DFT results

Crystal & Symmetry & Case & Method & Remark & Result & observed \\
\hline
iridium tribromide (IrBr$_3$) & C2/m, No. 12 & 2D slab, 1 ML & r2SCAN+D3(BJ) & - & formation energy -0.53 eV atom⁻¹ & - \\
zincblende boron monophosphide & - & (110) surface plane, film thickness 16.0 Å & r2SCAN+D3(BJ) & doubtful: it includes the strain energy of another functional's geometry & E$_{surf}$ 2.38 J m⁻² & - \\
SnHfSi$_2$O$_8$ & I-4m2, No. 119 & - & GGA-PBE & doubtful: it includes the strain energy of another functional's geometry & mixing energy relative to HfSiO$_4$ and SnSiO$_4$ in the I41/amd structure -5.069 meV per atom & - \\
CaSr$_2$O$_3$ & P-3m1, No. 164 & biaxially strained by -2.4% in the (0001) plane ({111} in cubic notation) & GGA-PBE & - & lattice parameter a 3.508 Å; cell parameter along the c axis 8.944 Å & - \\
AlTi$_3$N$_4$ & P3m1, No. 156 & (11-20) surface plane, film thickness 6.4 Å & GGA-PBEsol & - & work function Φ 3.42 eV & - \\
tungsten(IV) oxide (WO$_2$) & - & (100)-cut slab, thickness ≈ 10 Å, S substituted for the outermost O & vdW-DF-cx & - & calculated band gap 0.00 eV & - \\
NiVSi & F-43m, No. 216 & (110) surface plane, film thickness 7.7 Å & AM05 & - & E$_{vac}$ − E$_{VBM}$ 4.53 eV & - \\
Ni$_2$YSi$_2$ & I4/mmm, No. 139 & In$_\text{Si}$, substitution level 1/10 & MS2 & doubtful: it includes the strain energy of another functional's geometry & ΔE$_{sub}$ 1.43 eV & - \\
CoFe & Pm-3m & (110) surface, 4.0 Å film & r²SCAN & - & work function Φ 4.75 eV & - \\
Mo$_2$WS$_6$ & - & 2D slab & HSE & - & E$_{vac}$ − E$_{VBM}$ 6.23 eV & - \\
Ga$_3$Se$_2$S & Cm, No. 8 & - & DFT-LDA & - & hole conductivity effective mass (directional harmonic mean) 0.213 m0 & - \\
AlInN$_2$ & P3m1, No. 156 & Al$_\text{In}$[0], 36-atom supercell & GGA-PBEsol & - & mean outward NN displacement Δr around the defect -0.197 Å; maximum change in position of a host atom 0.216 Å & - \\
CdCaCl$_4$ & C2/m, No. 12 & 2D slab, 1 ML & PBE+D3 & - & calculated min. direct gap 4.324 eV & - \\
Pb$_2$SSe & P3m1, No. 156 & (11-20) surface plane, film thickness 7.6 Å & GGA-PBE & - & calculated min. direct gap 1.748 eV & bulk PbS0.5Se0.5 (alloy, Fm-3m): band gap = 0.33 eV (300 K) \\
In$_3$PAsSb & P3m1, No. 156 & (11-20) surface plane, film thickness 8.9 Å & HSEsol & - & calculated band gap 1.37 eV & - \\
SnGeSeTe & R3m, No. 160 & - & MACE-MPA-0 (machine-learned potential) & - & formation energy -0.27 eV atom⁻¹ & - \\
AgAuAs2O6 & C2/c & - & GGA-PBE & - & formation energy -0.76 eV atom⁻¹ & - \\
AlCu$_2$Au & Pmmm, No. 47 & (110) surface plane, film thickness 6.6 Å & GGA-PBEsol & - & calculated band gap 0.00 eV & - \\
Ga2AlNP2 & Imm2 & (100) surface, 7.2 Å film & GGA-PBEsol & - & electron affinity (EA) 4.65 eV & - \\
AlIn$_2$N$_2$As & Cm, No. 8 & - & SevenNet-0+D3(BJ) (machine-learned potential) & - & bulk modulus B 85 GPa & - \\
BaFe2PAs & I4mm & (100) surface, 7.7 Å film & GGA-PBEsol & doubtful & average nearest-neighbour interatomic distance 2.397 Å; slab thickness between the outermost nuclei 6.031 Å; minimum nearest-neighbour distance 2.106 Å & - \\
Al$_6$NbTi & C2/m, No. 12 & (010) surface plane, film thickness 3.8 Å & GGA-PBE & - & work function Φ 4.20 eV & - \\
famatinite-type Cu$_3$AsSe$_4$ & - & Zn$_\text{Cu}$ (site 2 of 2), Zn doping level: 8.33% & PBE+D3 & - & N(E) within ~0.4 eV of E$_F$ 0.417 states/eV per atom & - \\
FeB-type titanium monosilicide & - & (001) surface plane, film thickness 9.9 Å & rev-vdW-DF2 & - & work function Φ 4.31 eV & - \\
C40 NbSi2 & P6422 & (0001) surface, 13.2 Å film & GGA-PBE & - & average nearest-neighbour interatomic distance 2.584 Å; slab thickness between the outermost nuclei 11.09 Å; minimum nearest-neighbour distance 2.556 Å & - \\
indium mononitride (InN) & F-43m, No. 216 & (110) surface plane, film thickness 10.6 Å & LDA (VWN) & doubtful: it includes the strain energy of another functional's geometry & E$_{surf}$ 1.60 J m⁻² & - \\
Ge4S3Se5 & C2 & (100) surface, 10.2 Å film & GGA-PBEsol & - & E$_{vac}$ − E$_{VBM}$ 5.58 eV & - \\
ScLa$_3$ & Imm2, No. 44 & - & PET-OMat-S (machine-learned potential) & - & bulk modulus B 27 GPa & - \\
Ag3Al5 & Amm2 & - & GGA-PBEsol & - & N(E) within ~0.4 eV of E$_F$ 0.346 states/eV per atom & - \\
Hf$_2$SSe$_3$ & C2/m, No. 12 & 2D slab, 1 ML & PET-OMat-S+D3(BJ) (machine-learned potential) & - & formation energy -1.33 eV atom⁻¹ & - \\
Ga$_3$PAs$_2$ & P6$_3$mc, No. 186 & (10-10) surface plane, film thickness 10.2 Å & PET-OMat-S+D3(BJ) (machine-learned potential) & - & E$_{surf}$ 0.76 J m⁻² & - \\
Sn$_3$GeO$_8$ & Cmmm, No. 65 & In$_\text{Sn}$ (site 2 of 2), substitution level 1/6 & r²SCAN & doubtful: it includes the strain energy of another functional's geometry & ΔE$_{sub}$ 2.41 eV & - \\